## CaWO4 in I41/a, on the r2SCAN structure
r2SCANh results
calculated direct gap E_g^dir: 5.46 eV

## Cu2MnIn in Fm-3m
revTPSS results
net spin moment: 0.94 μB/atom
observed: saturation moment per atom = 1 μB

## Gd(NO3)(OH)2 in P21
rev-vdW-DF2 results
ΔH_f: -1.60 eV per atom

## rhombohedral perovskite CsGeCl3, geometry: r2SCAN-rVV10
DD-r2SCANH with spin-orbit coupling results
calculated direct gap E_g^dir: 3.23 eV

## orthorhombic Zn2PN3 in #36
r²SCAN results
V/N: 10.5 Å^3/atom

## galena (PbS) in #225, geometry: r2SCAN-rVV10
r2SCAN0 results
calculated electronic band gap: 1.52 eV
observed: band gap = 0.42 eV (300 K)

## cubic YbTe in #225
OFR2 results
remark: the same as without the splitting, since it is a metal in OFR2
highest Γ-point phonon frequency including LO-TO splitting: 125 1/cm
observed: zone-centre LO phonon = 145 cm⁻¹ (IR)

## chalcopyrite ZnSnAs2 in #122, geometry: r2SCAN-rVV10
r2SCAN+rVV10 with independent particles and HSE06's gap, where absorption reaches 1 per μm results
calculated optical (excitonic) gap: 0.82 eV
observed: band gap = 0.7 eV

## monoclinic ICl in #14
PBE0 results
remark: it relaxed far from the starting structure
calculated electronic band gap: 3.82 eV

## rhombohedral Na3Li(SO4)2·6H2O in #161
PBEsol results
compression modulus: 32 GPa

## orthorhombic Cs2CuNbSe4 in #70
optB88-vdW results
V/N: 33.4 Å^3/atom
observed: volume = 33.39 Å³/atom (293 K, diffraction)

## cubic Hf3N4
PBE0 results
compression modulus: 227 GPa
observed: bulk modulus = 227 GPa (powder, compression measurements)

## hexagonal NiS
r2SCAN0 results
compression modulus: 111 GPa
observed: bulk modulus = 156 GPa (NiAs type, isothermal, powder XRD)

## orthorhombic KNb3O8 in #63
optB86b-vdW results
ΔH_f: -2.78 eV per atom

## CsCl-type HfRu
HSE06, corrected for spin-orbit coupling results
ΔH_f: -1.03 eV per atom
observed: formation enthalpy = -183.6 kJ/mol (calorimetry)

## orthorhombic TmAu3 in #59
r²SCAN results
V/N: 19.2 Å^3/atom
observed: volume = 18.83 Å³/atom (diffraction)

## LiGaSe2 in Pna21, on the r2SCAN structure
HSE06 with spin-orbit coupling results
calculated electronic band gap: 3.09 eV
observed: band gap = 3.34 eV (single crystal, 298 K)

## bcc W
LAK results
second-order elastic constant C33: 536 GPa
second-order elastic constant C44: 154 GPa
second-order elastic constant C66: 154 GPa
observed: C44 = 160.72 GPa (bcc, single crystal, 300 K)

## rutile MgF2 in P42/mnm
HSE06+D3 results
ΔH_f: -3.73 eV per atom
observed: formation enthalpy = -1093.7 kJ/mol (298 K)

## Heusler Fe2VSn
B3LYP results
V/N: 14.6 Å^3/atom
observed: volume = 13.23 Å³/atom (diffraction)

## orthorhombic Ba5(BO3)3F in #62
B3LYP results
calculated electronic band gap: 5.75 eV
observed: optical gap = 5.42 eV (orthorhombic, Sr5(BO3)3F type, single crystal, 80 K, optical absorption)

## rock-salt CaS in #225, structure relaxed at the r²SCAN level
PBEsol results
remark: on the structure from r²SCAN
electronic contribution to the dielectric constant: 5.12

## CaGeO3 perovskite in Pnma
RPBE results
V/N: 11.1 Å^3/atom
observed: volume = 10.32 Å³/atom (diffraction)

## zinc-blende InP in #216
r2SCAN0 results
remark: of the electrons alone, at long wavelengths
refractive index n: 2.91
optical birefringence: 0.000
observed: refractive index = 3.1 (approximate)

## CsBiGeS4 in P21/c
PBE results
ΔH_f: -0.66 eV per atom

## BaZnF4 in Cmc21
RPBE results
compression modulus: 49 GPa

## ZrO2 in P42/nmc
revPBE+D3 results
unit-cell edge length a: 3.599 Å
c: 5.222 Å
observed: a = 3.592, c = 5.179 Å (diffraction)

## face-centered cubic Pd
revTPSS results
compression modulus: 203 GPa
observed: bulk modulus = 195 GPa

## cyanospinel K2Zn(CN)4
RPBE results
ΔH_f: -0.16 eV per atom
observed: formation enthalpy = -100 kJ/mol, or -0.09422 eV/atom (298 K)

## lorándite TlAsS2
HSE06+D3 results
calculated direct gap E_g^dir: 2.34 eV
observed: band gap = 1.8 eV (lorandite)

## Ba(N3)2 in P21/m
PBE results
unit-cell edge length a: 5.514 Å
lattice constant b: 4.422 Å
c: 9.792 Å
crystallographic angle β: 99.11 degrees
observed: a = 5.448, b = 4.399, c = 9.613 Å (single crystal, single-crystal X-ray diffraction, on the paper's own axes)

## monoclinic Pb5S2I6 in #12
PBE results
ΔH_f: -0.61 eV per atom